Calculated properties

Compound & Space group & System & Theory & Remark & Result & experimental value \\
\hline
La3LuBiSb3 & Amm2, #38 & +1.5% biaxial strain parallel to (001), zero out-of-plane strain & HSE06 & - & electronic density of states near the Fermi level (within about 0.2 eV) 0.067 states/eV per atom & - \\
NiCr2TiSe6 & R3, #146 & - & PBEsol & - & magnetic moment 0.4 μB/atom & - \\
Li2ScMnSe4 & P2/m, #10 & - & HSE06 & - & calculated E_g 0.0 eV & - \\
Na2LiAsSe4 & I-4, #82 & - & WC & - & calculated E_g 0.8 eV & - \\
Nb2MoO6 & P-31c, #163 & - & r2SCAN-L & - & electronic density of states near the Fermi level (within about 0.4 eV) 0.620 states/eV per atom & - \\
ZrTiSe3Te & Cm, #8 & -1% (100) biaxial strain & rev-vdW-DF2 & - & V/N 24 Å³/atom & - \\
AlS & Pnnm & - & HSE06 & - & calculated E_g 2.7 eV & - \\
NaLiZnTe2 & P3m1, #156 & +3% biaxial strain parallel to (0001), zero out-of-plane strain & HSE06 & - & calculated smallest valence-to-conduction band gap at the same k-point 1.564 eV; directional harmonic mean hole mass ⟨1/m_h*⟩⁻¹ 0.431 m_e; E_strained − E_unstrained 11.54 meV/atom; mean in-plane stress (negative in compression) 2.061 GPa & - \\
Zn4HgO5 & C2/m, #12 & - & PBEsol & - & V/N 11 Å³/atom & - \\
Hf4RhCu & Cmmm & - & r2SCAN+rVV10 & - & V/N 18 Å³/atom & - \\
HfNbS3Te & P3m1 & +1.5% uniaxial strain along [1-100], other dimensions held & HSE06 & - & calculated E_g 0.0 eV & - \\
ScHfCoNi & F-43m, #216 & [001]–[110] shear strain: +1.12% & r²SCAN & - & electronic density of states near the Fermi level (within about 0.2 eV) 0.798 states/eV per atom; average Fermi velocity 4.224 10⁵ m/s; E_strained − E_unstrained 0.315 meV/atom; stress in shear 0.612 GPa & - \\
Ba4ZrTaRu2O12 & R-3m, #166 & +1% biaxial strain parallel to (0001), zero out-of-plane strain & MACE-MPA-0 (machine-learned potential) & - & E_strained − E_unstrained 2.344 meV/atom; mean in-plane stress (negative in compression) 2.475 GPa & - \\
corundum-type diindium trioxide & - & -4.5% strain applied along the [1-100] axis & EV93 & doubtful & directional harmonic mean hole mass ⟨1/m_h*⟩⁻¹ 1.449 m_e & - \\
BiNiO3 (bismuth nickel oxide) & R-3c, #167 & - & LDA+SOC & - & calculated E_g 0.0 eV & BiNiO3 (triclinic distorted perovskite, P-1): band gap 1.1 eV (powder, soft X-ray emission and absorption) \\
ZnAl2SnN4 & Pm, #6 & - & HSEsol & - & calculated smallest valence-to-conduction band gap at the same k-point 2.050 eV & - \\
TlMgSbBr6 & P312 & - & PBEsol & - & calculated E_g 2.5 eV & - \\
Cu3P (tricopper phosphide) & Pm-3m, #221 & - & revTPSS & - & calculated smallest valence-to-conduction band gap at the same k-point 0.400 eV & - \\
Ti4Cr3C2N5 & R3m, #160 & - & r²SCAN & - & V/N 9 Å³/atom & - \\
Ga7P2Bi4Sb & R3m, #160 & - & HSE06 & doubtful & calculated E_g 0.3 eV & - \\
B4NP2As & Pm & - & PET-OMAD-S (machine-learned potential) & - & polycrystalline shear modulus in the Voigt-Reuss-Hill approximation 138.6 GPa; VRH-averaged elastic modulus E 329.8 GPa; Poisson's ratio from the Hill-averaged bulk and shear moduli 0.190; Vickers hardness predicted by an empirical model 20.93 GPa; v_L (polycrystal) 9.704 km/s; transverse elastic wave velocity in the polycrystal 6.006 km/s & - \\
NaAlSiSe4 & I-4, #82 & - & SevenNet-0 (machine-learned potential) & - & C44 14.36 GPa; Poisson's ratio from the Hill-averaged bulk and shear moduli 0.305; v_L (polycrystal) 3.275 km/s; transverse elastic wave velocity in the polycrystal 1.734 km/s; θ_D from elastic constants 192.4 K & - \\
ZrPdSi & Pnma, #62 & +1.5% (001) biaxial strain & PBEsol & - & E_strained − E_unstrained 7.123 meV/atom; mean in-plane stress (negative in compression) 4.630 GPa & - \\
Sr4AuZn3 & Pmm2, #25 & - & r²SCAN & - & V/N 31 Å³/atom & - \\
TeSe3O8 & Pm, #6 & +2% strain along the [010] axis, no transverse cell relaxation & r2SCAN+D3(BJ) & - & strong-absorption onset (α = 10 μm⁻¹) 4.278 eV; 589 nm reflectivity 14.05 %; refractive index n (λ = 589 nm) 2.199; 589 nm extinction coefficient 0.000; refractive index n (λ = 193 nm) 2.087; 193 nm extinction coefficient 1.503 & - \\
BeNa2GeO4 & I-4, #82 & - & PBEsol & - & directional harmonic mean hole mass ⟨1/m_h*⟩⁻¹ 2.044 m_e & - \\
ZrSeS & P-4m2, #115 & - & SevenNet-l3i5 (machine-learned potential) & - & formation energy from the elements -1.4 eV per atom & - \\
SiC & P-4m2 & +1% biaxial strain in the (001) plane & BLYP & - & electronic density of states near the Fermi level (within about 0.2 eV) 0.283 states/eV per atom & - \\
InSe (indium(II) selenide) & C2/m, #12 & -1.5% (100) biaxial strain & optPBE-vdW & - & V/N 28 Å³/atom & - \\
H2CdF4 & C2/m & at 5 GPa & LDA & - & calculated smallest valence-to-conduction band gap at the same k-point 4.911 eV & - \\
K2AgAuS2 & C2/m, #12 & - & EV93 & - & m_e* 0.46 m_e & - \\
FeIr4In3 & P4/mmm & on the lattice of FeIr4Al3 & PBEsol & - & bulk modulus K 448 GPa & - \\